Calculated properties

BN (F-43m), -1% biaxial strain in the (001) plane by LDA → computed minimum direct band gap 8.707 eV; vs expt.: BN (hexagonal (h-BN), P63/mmc): smallest direct gap 6.45 eV (film, doped, 300 K, photocurrent excitation spectroscopy)
sinoite (disilicon dinitride oxide), at 12 GPa by HSE06@PBE → computed minimum direct band gap 7.508 eV
silicon carbide (SiC) (P3m1, no. 156), +1.5% biaxial strain in the (0001) plane, other dimensions held by GW (G0W0 from PBE) → computed minimum direct band gap 3.213 eV; vs expt.: unstrained SiC (cubic, F-43m): smallest direct gap 6.0 eV (300 K)
AgPN2 (I-42d) by HSE06@PBE → computed minimum direct band gap 4.249 eV
zinc blende Si₀.₅Ge₀.₅ by LDA → computed minimum direct band gap 2.131 eV
antifluorite beryllium carbide, +1.6% biaxial strain in the (001) plane, other dimensions held by GGA-PBEsol → computed minimum direct band gap 3.834 eV
NaI (Fm-3m), at 0.5 GPa by HSE06@PBE → computed minimum direct band gap 4.741 eV; vs expt.: NaI (Fm-3m) at ambient pressure: band gap 5.9 eV (at an uncertain temperature)
NaNbS₂ (P6₃/mmc, no. 194) by GW (G0W0 from PBE) → computed minimum direct band gap 1.853 eV
B₂PSb (P-4m2, no. 115), at 6 GPa by PBEsol0 → computed minimum direct band gap 1.964 eV
CaMg₂Sb₂ (P-3m1, no. 164), at 2 GPa by HSE06@PBE → computed minimum direct band gap 2.020 eV
rock-salt SrS (Fm-3m), at 2 GPa by HSE06@PBE → computed minimum direct band gap 3.910 eV; vs expt.: SrS (NaCl type, Fm-3m) at ambient pressure: smallest direct gap 4.83 eV (single crystal, 2 K, direct gap at X point)
wurtzite aluminum nitride (P6₃mc, no. 186), at 5 GPa by PBE0 → computed minimum direct band gap 6.504 eV; vs expt.: AlN (P63mc) at ambient pressure: band gap 6.1 eV (direct)
CaZn₂As₂ (P-3m1, no. 164) by GGA-PBE → computed minimum direct band gap 0.375 eV
InBN₂ (P-4m2, no. 115), +0.5% biaxial strain in the (110) plane by GW (G0W0 from PBE) → computed minimum direct band gap 1.506 eV
WSe2 (R3m), on the lattice of WS2 by HSE06@PBE → computed minimum direct band gap 2.153 eV; vs expt.: unstrained WSe2 (P63/mmc): smallest direct gap 1.62 eV (300 K, piezoreflectance)
antifluorite rubidium sulphide, at 8 GPa by GW (G0W0 from PBE) → computed minimum direct band gap 4.697 eV
CuAu-ordered Al₀.₅Ga₀.₅As (P-4m2, no. 115) by HSE06 → computed minimum direct band gap 1.780 eV
Li2O (Fm-3m), at 4 GPa by HSE06 → computed minimum direct band gap 7.425 eV
AlBN2 (P-4m2) by PBEsol0 → computed minimum direct band gap 4.995 eV
stishovite (SiO2) (P42/mnm) by GW (G0W0 from PBE) → computed minimum direct band gap 8.168 eV; vs expt.: optical gap 8.75 eV (single crystal, 290 K, optical absorption threshold)
NaCl-type calcium sulphide, +1.5% biaxial strain in the (001) plane, other dimensions held by PBE0 → computed minimum direct band gap 5.246 eV; vs expt.: unstrained CaS (Fm-3m): smallest direct gap 5.3 eV
ordered Mg₀.₅Zn₀.₅O (P-6m2, no. 187) by optB88-vdW → computed minimum direct band gap 2.072 eV; vs expt.: Mg0.5Zn0.5O (alloy, P63mc): band gap 4.5 eV (film)
zinc-blende BeSe (F-43m) by GGA-PBE → computed minimum direct band gap 4.458 eV; vs expt.: smallest direct gap 5.5 eV (zincblende, direct gap at zone centre)
half-Heusler titanium nickel tin, at 7.5 GPa by WC → computed minimum direct band gap 1.221 eV